Within rev-vdW-DF2, GeBiGaTe4 (space group R3m, #160) ((0001) biaxial strain, ε = +2%) is found to have a mean atomic volume of 30.1 Å³ per atom.
Al2LuScO6 (space group Pmma, #51) (under 6 GPa) was studied in DFT (PBE), where its mean atomic volume equals 9.6 Å³ per atom.
Within DFT (PBE), zinc blende SiSn (+2% strain along [111], no Poisson relaxation) is found to have a computed band gap of 0.17 eV.
Within r2SCAN meta-GGA, NbTaN2 (space group P-6m2, #187) (remark: doubtful: it includes the strain energy of another functional's geometry) is found to have an E_f of -1.37 eV per atom.
Within HSE06@PBE, NbTaAg2O6 (space group R3, #146) ((0001) biaxial strain, ε = -2%) is found to have a computed direct band gap of 3.794 eV.
Within DFT (PBEsol), InGa2BAs4 (space group Pm, #6) ((001) biaxial strain, ε = +1.2%) is found to have a computed band gap of 0.00 eV.
ZnMgSe2 (space group P3m1, #156) ((0001) biaxial strain, ε = +2.4%) was studied in PET-OMAD-S (machine-learned potential), where its energy difference ΔE with respect to the unstrained lattice equals 7.688 meV atom⁻¹ and its average in-plane normal stress (+ tensile, − compressive) equals 2.023 GPa.
Within DFT (PBEsol), TaTiC (space group Imma, #74) ((001) biaxial strain, ε = +1.5%) is found to have an energy difference ΔE with respect to the unstrained lattice of 0.677 meV atom⁻¹ and an average in-plane normal stress (+ tensile, − compressive) of 0.586 GPa.
Within DFT (PBE), NbP (space group I41md) (-1.5% biaxial strain in the (110) plane) is found to have an energy difference ΔE with respect to the unstrained lattice of 10.27 meV atom⁻¹ and an average in-plane normal stress (+ tensile, − compressive) of -6.864 GPa.
AgLiSe (space group P4/nmm, #129) ((001) biaxial strain, ε = +2%) was studied in revTPSS, where its computed band gap equals 0.62 eV.
PbGe2Se3 (space group P-3m1) was studied in DFT (PBE) (remark: doubtful: the gap is so narrow that the bands may be crossed or inverted), where its computed band gap equals 0.06 eV.
Sn4GeSi7 (space group Cm, #8) was studied in r²SCAN+rVV10 (remark: doubtful: it includes the strain energy of another functional's geometry), where its E_f equals 0.19 eV per atom.
Within PBE+D3(BJ), BiSbTe2 (space group P3m1, #156) ((0001) biaxial strain, ε = -2.4%) is found to have a lowest zone-centre optic mode frequency (negative when imaginary) of 21.01 cm-1.
NaInTe2 (space group I4/mcm) (at 1 GPa) was studied in DFT (PBEsol), where its CBM effective mass equals 0.20 m_0.
In the lab, AlN (P63mc) shows a volume of 10.43 Å³/atom (diffraction). Within DFT (PBEsol), B1 aluminium nitride is found to have a mean atomic volume of 8.3 Å³ per atom.
Within DFT (PBE), TaTiO4 (space group Cmmm, #65) ([010] axis strained uniaxially by -1%) is found to have a mean atomic volume of 11.4 Å³ per atom.